rhombohedral BiFeSbTe4 (R3m, #160)
functional: rev-vdW-DF2
cell volume per atom: 29.8 Å^3/atom

rhombohedral ordered Hf1.5Zr0.5MoN3 (R3, #146), substitutional Pb impurity at the Zr site, 1 in every 4 substituted
functional: r2SCAN meta-GGA
cell length a: 5.281 Å
lattice parameter c: 17.27 Å
average nearest-neighbor distance at the 6-coordinate dopant site: 2.569 Å
lattice volume change on a per-atom basis: 1.674 %

(11-20)-oriented rhombohedral iron palladium surface (R-3m, #166), 5.3 Å thick layer
functional: DFT (PBE)
net spin moment: 1.66 μ_B/atom

triclinic Ga3AlIn2N6 (P1, #1)
functional: DFT (PBEsol)
me*: 0.15 m_0

kesterite CZTS
functional: DFT (PBEsol)
cell length a: 5.380 Å
lattice parameter c: 10.75 Å
lab value: a = 5.434, c = 10.838 Å (single crystal, off-stoichiometric, Cu/(Zn+Sn)=0.99, Zn/Sn=0.90)

hcp Ir (P63/mmc), (10-10) surface, 14.1 Å film
functional: r2SCAN meta-GGA
density of states within about 0.2 eV of the Fermi energy: 1.264 states/eV per atom

hexagonal Rh3LaB2 (P6/mmm, #191), neutral vacant Rh site, 36-atom supercell
functional: r2SCAN meta-GGA
density of states within about 0.4 eV of the Fermi energy: 0.438 states/eV per atom

TiNbB4 (P6/mmm)
functional: DFT (PBEsol)
cell length a: 3.059 Å
lattice parameter c: 6.461 Å

tantalum disilicide, thin (0001)-oriented layer, ~9 Å thick, outermost Si replaced by As
functional: revPBE
work function: 4.25 eV

tetragonal Ti2BaAs2O (P4/mmm, #123), substitutional N impurity at the O site, 1 in every 4 substituted
functional: DFT (PBE)
density of states within about 0.4 eV of the Fermi energy: 0.595 states/eV per atom

rhombohedral Ag3NiAl4 (R-3m, #166)
functional: r2SCAN meta-GGA
theoretical VBM–CBM gap: 0.00 eV

trigonal Zn2NCl (P3m1, #156), substitutional C impurity at the N site, doped with 25% carbon, biaxially strained by +2% in the ordered crystal's own (0001) plane
functional: DFT-LDA
theoretical E_gap (HOMO-LUMO): 0.000 eV

tetragonal FeNi (P4mm, #99)
functional: DFT (PBE)
net spin moment: 1.59 μ_B/atom
lab value: Fe0.5Ni0.5 (alloy, Fm-3m): saturation moment per atom 1.69 μB (experimental value quoted from Swartzendruber et al.)

tetragonal rubidium tantalate (P4mm, #99)
functional: HSE06@PBE
theoretical VBM–CBM gap: 4.18 eV

(11-20)-oriented rhombohedral ordered Ga0.4Al0.6As surface (R3m, #160), 8.1 Å thick layer
functional: DFT-LDA
remark: doubtful: it includes the strain energy of another functional's geometry
surface formation energy: 0.86 J/m²

NaAu2CdGe2 (Imm2), (100) surface, 8.6 Å film
functional: PET-OMat-S (machine-learned potential)
surface formation energy: 0.54 J/m²

trigonal Ti3CN2 (P-3m1, #164), neutral vacant Ti site (next to 6 N), 24-atom supercell
functional: r²SCAN+D3(BJ)
density of states within about 0.4 eV of the Fermi energy: 0.231 states/eV per atom

(11-20)-oriented rhombohedral ZnGePAs surface (R3m, #160), 5.9 Å thick layer
functional: DFT-LDA
remark: doubtful: it includes the strain energy of another functional's geometry
surface formation energy: 0.90 J/m²

(11-20)-oriented hexagonal Re3N surface (P-6m2, #187), 8.4 Å thick layer
functional: r2SCAN meta-GGA
surface formation energy: 3.89 J/m²

YAgSi (P-62m), (10-10) surface, 6.0 Å film
functional: DFT (PBEsol)
density of states within about 0.2 eV of the Fermi energy: 0.456 states/eV per atom

Al5P2As2Sb (Imm2), (010) surface, 8.1 Å film
functional: HSE06 hybrid DFT
CBM depth below vacuum: 4.01 eV

In4AlSbAs4 (P1)
functional: DFT (PBE)
ρ: 5.103 g/cm³
mean nearest-neighbor separation: 2.606 Å
cell length a: 6.190 Å
b-axis length: 7.553 Å
lattice parameter c: 7.572 Å
average distance from Sb to its 4 nearest neighbors: 2.800 Å

(11-20)-oriented trigonal AlGaNAs surface (P3m1, #156), 3.6 Å thick layer
functional: PBEsol+D3
VBM depth below vacuum: 5.52 eV

(110)-oriented cubic ruthenium surface (Fm-3m, #225), 13.2 Å thick layer
functional: DFT-LDA
density of states within about 0.2 eV of the Fermi energy: 1.137 states/eV per atom

hexagonal ordered Ta0.5Nb0.5C (P-6m2, #187)
functional: DFT (PBEsol)
total density of states (TDOS) at EF: 0.439 states/eV per atom
mean carrier speed at the Fermi energy: 6.221 10⁵ m/s

(100)-oriented monoclinic ordered TiGe0.5Si1.5 surface (C2, #5), 4.2 Å thick layer
functional: PET-OMat-S (machine-learned potential)
surface formation energy: 1.41 J/m²

CoCuSi2 (Pmc21)
functional: r2SCAN meta-GGA
formation energy per atom: -0.16 eV atom⁻¹

trigonal ordered GaP0.5As0.5 (P3m1, #156), neutral interstitial As, 36-atom supercell
functional: DFT (PBEsol)
remark: doubtful: the moment doesn't fit the electron count, so bands are partly filled on this k-mesh
net μ_spin per cell: 0.750 μB
highest spin moment of any atom: 0.192 μB

monoclinic hafnium trisulfide (P2_1/m, #11), free-standing 2D crystal, 2 layers thick
functional: r²SCAN+D3(BJ)
theoretical VBM–CBM gap: 1.45 eV
lab value: bulk HfS3 (ZrSe3 type, P21/m): optical gap 2.8 eV (optical absorption)

monoclinic ReMo4 (C2/m, #12)
functional: DFT (PBEsol)
shortest nearest-neighbor distance: 2.666 Å

β-Si3N4 (P63/m), (0001) surface, 5.8 Å film
functional: r2SCAN meta-GGA
theoretical VBM–CBM gap: 2.79 eV
lab value: bulk Si3N4 (amorphous): band gap 5.0 eV (298 K)

(110)-oriented tetragonal tin disulfide surface (I-42d, #122), 8.1 Å thick layer
functional: DFT (PBEsol)
surface formation energy: 0.59 J/m²